DFT results

Q: What does DFT (r2SCAN) give for MgCo2BiO6 (space group R3)?
A: The lattice constant a is 5.180 Å, the lattice constant c is 13.00 Å, the density is 7.375 g/cm³, the mean distance to the nearest neighbour is 1.952 Å, the shortest distance from Mg to its first shell of neighbours is 2.086 Å and the longest distance from Mg to its first shell of neighbours is 2.124 Å.

Q: What does r2SCAN+D3(BJ) give for Bi<sub>5</sub>SbS<sub>4</sub>Te<sub>5</sub> (space group P3m1)?
A: The lattice constant a is 4.211 Å, the lattice constant c is 29.70 Å, the density is 7.037 g/cm³ and the mean distance to the nearest neighbour is 2.928 Å.

Q: What does DFT (PBEsol) give for InNaSb (space group P1)?
A: The lattice constant a is 4.468 Å, the lattice constant b is 5.849 Å, the lattice constant c is 7.697 Å, the density is 4.724 g/cm³ and the mean distance to the nearest neighbour is 2.972 Å.

Q: What does hybrid DFT (HSE06) give for RhKSe<sub>2</sub> (space group R-3m) (+2% uniaxial strain along [0001])?
A: The lattice constant a is 3.814 Å, the lattice constant c is 21.93 Å, the density is 5.409 g/cm³, the mean distance to the nearest neighbour is 2.709 Å, the shortest distance from Se to its first shell of neighbours is 2.518 Å and the longest distance from Se to its first shell of neighbours is 2.518 Å.

Q: What does DFT (PBEsol) give for UB<sub>2</sub>C (space group R-3m)?
A: The lattice constant a is 6.497 Å, the lattice constant c is 10.53 Å, the density is 10.55 g/cm³ and the mean distance to the nearest neighbour is 1.735 Å.
Measurements on it find a = 6.537, c = 10.784 Å (β, rhombohedral, powder x-ray diffraction).

Q: What does DFT (r2SCAN) give for GaAl<sub>2</sub>Ru<sub>12</sub> (space group I4/m)?
A: The lattice constant a is 6.023 Å, the lattice constant c is 11.33 Å, the density is 10.80 g/cm³ and the mean distance to the nearest neighbour is 2.647 Å.

Task: estimate the DFT (r2SCAN) result for Al<sub>2</sub>In<sub>3</sub>B<sub>2</sub>N<sub>7</sub> (space group I4mm) (at 9 GPa).
Answer: lattice constant a 3.155 Å, lattice constant c 27.41 Å, density 6.306 g/cm³, mean distance to the nearest neighbour 1.781 Å, shortest distance from B to its first shell of neighbours 1.370 Å and longest distance from B to its first shell of neighbours 1.575 Å

Task: estimate the HSE06+D3 result for sulfur (space group P2<sub>1</sub>/c) (-1.2% uniaxial strain along [001]).
Answer: lattice constant a 10.79 Å, lattice constant b 7.479 Å, lattice constant c 16.07 Å, density 1.912 g/cm³, mean distance to the nearest neighbour 2.034 Å and shortest distance from S to its first shell of neighbours 2.031 Å
As measured, unstrained S (S8 molecular solid, Fddd) has a density of 2.07 g/cm³ (298 K).

Task: estimate the HSE06+D3 result for mercurous azide (space group P2<sub>1</sub>/c) (at 1 GPa).
Answer: lattice constant a 3.625 Å, lattice constant b 12.46 Å, lattice constant c 6.221 Å, density 6.129 g/cm³, mean distance to the nearest neighbour 1.416 Å and shortest distance from Hg to its first shell of neighbours 2.172 Å
Experimentally, HgN3 (P21/c) has a = 3.579 Å (diffraction, on the paper's own axes).

Task: estimate the DFT (r2SCAN) result for Nb<sub>2</sub>Ta<sub>3</sub>V<sub>2</sub>C<sub>7</sub> (space group R3m).
Answer: lattice constant a 3.117 Å, lattice constant c 52.86 Å, density 10.24 g/cm³, mean distance to the nearest neighbour 2.180 Å, shortest distance from V to its first shell of neighbours 2.122 Å and longest distance from V to its first shell of neighbours 2.165 Å

Q: What does DFT (r2SCAN) give for Sn<sub>6</sub>Au<sub>3</sub>Pd (space group P3m1) (-0.8% biaxial strain in the (0001) plane)?
A: The lattice constant a is 4.514 Å, the lattice constant c is 13.30 Å, the density is 9.970 g/cm³, the mean distance to the nearest neighbour is 2.799 Å, the shortest distance from Pd to its first shell of neighbours is 2.730 Å and the longest distance from Pd to its first shell of neighbours is 2.903 Å.

Task: estimate the rVV10 result for α-O (space group C2/m) (-1.5% biaxial strain in the (100) plane).
Answer: lattice constant a 5.843 Å, lattice constant b 3.301 Å, lattice constant c 4.176 Å, density 1.557 g/cm³, mean distance to the nearest neighbour 1.228 Å and shortest distance from O to its first shell of neighbours 1.228 Å
Measurements on unstrained O2 (α, C2/m) find a density of 1.53 g/cm³ (crystallographic).